First-principles data

- Mg2Zn2S3Se in P3m1: r2SCAN meta-GGA electron effective mass 0.22 electron masses
- ordered Sc0.8Ga0.2N in R-3m, same cell size and shape as Sc4InN5: r2SCAN meta-GGA computed band gap 0.83 eV
- ordered Ba0.75Sr0.25Si2 in Cmmm: DFT (PBEsol) formation energy -0.38 eV per atom
- PtPdNi2 in R3m: DFT (PBEsol) magnetic moment 0.49 μB per atom
- LuF3 in P-3m1, under +1.5% shear between [1-100] and [11-20]: PBEsol+D3(BJ) energy relative to the unstrained cell 0.563 meV/atom, shear stress 0.903 GPa
- W2Co2CuAl3 in Pmmm, external pressure of 4 GPa: DFT (PBEsol) density of states within about 0.2 eV of the Fermi level 0.756 states/eV per atom
- In6NI3 in Fm-3m: PET-MAD-S 1.6 (machine-learned potential) volume 38.2 Å³ per atom
- TaSi7C8 in R3m: DFT (PBE) formation energy -0.17 eV per atom
- CrVS4 in P-6m2: PBE+D3(BJ) volume 15.9 Å³ per atom
- Co3Ir in Pmm2, under biaxial strain of +2% in the (001) plane: DFT (PBE) lattice constant a 2.662 Å, lattice constant b 4.206 Å, lattice constant c 4.367 Å, density 12.53 g/cm³, mean distance to the nearest neighbour 2.533 Å, shortest distance from Co to its first shell of neighbours 2.512 Å
- monoclinic GaAlO3 in C2/m: DFT (PBEsol) computed band gap 3.25 eV; vs measured: GaAlO3 (alloy, R-3c): band gap 6.45 eV (film, XPS energy-loss onset)
- D022 VNi3 in I4/mmm, external pressure of 6 GPa: DFT (PBEsol) lattice constant a 3.453 Å, lattice constant c 7.054 Å, density 8.967 g/cm³, mean distance to the nearest neighbour 2.441 Å, shortest distance from Ni to its first shell of neighbours 2.441 Å, longest distance from Ni to its first shell of neighbours 2.468 Å; vs measured: VNi3 (I4/mmm) at ambient pressure: a = 3.543, c = 7.221 Å
- AsPN2I4 in Cm: PBE+D3(BJ) (remark: doubtful) electron effective mass 1.37 electron masses
- Ti2NbVO8 in Cm, under biaxial strain of -1% in the (001) plane: DFT (PBEsol) largest spin moment on one atom 1.306 μB, energy relative to the unstrained cell 2.843 meV/atom, mean in-plane stress, positive in tension -3.406 GPa
- PbTiO3 in R3m: GW (G0W0@PBE) (remark: doubtful: the step to a band edge, which was taken from another method's bands, may not hold here) computed band gap 3.62 eV
- Fe2AsBr in P-6m2: SevenNet-l3i5 (machine-learned potential) elastic constant C11 -10.86 GPa, elastic constant C12 83.21 GPa, elastic constant C13 31.06 GPa, elastic constant C33 124.1 GPa, elastic constant C44 -21.49 GPa
- h-BN in P63/mmc: DFT-LDA bulk modulus 158 GPa; vs measured: bulk modulus 36.7 GPa (h-BN)
- ordered Sc2Se0.5Te2.5 in Cm, external pressure of 4 GPa: r²SCAN+D3(BJ) volume 25.7 Å³ per atom
- Ta2Nb3CN4 in Cm: DFT (PBE) density of states within about 0.2 eV of the Fermi level 0.321 states/eV per atom
- MoTe2, nanosheet, isotropic in-plane strain of +1%: DFT (PBE) ionization energy 4.88 eV
- TiIr3O8 in C2/m: SevenNet-l3i5 (machine-learned potential) (remark: without LO-TO splitting) highest zone-center phonon 708 cm⁻¹
- TaPtAs2I2 in Pm: PBE+D3(BJ) density 8.661 g/cm³, mean distance to the nearest neighbour 2.631 Å, lattice constant a 6.165 Å, lattice constant b 3.654 Å, lattice constant c 6.635 Å, β of the conventional cell 90.11 °
- WMo2 in Fmmm, under uniaxial strain of +1.5% in the [001] direction: PET-OMat-S (machine-learned potential) energy relative to the unstrained cell 3.333 meV/atom, uniaxial stress, positive in tension 4.450 GPa
- CaSrGe2O6 in P4/mmm: PBE+D3(BJ) volume 11.1 Å³ per atom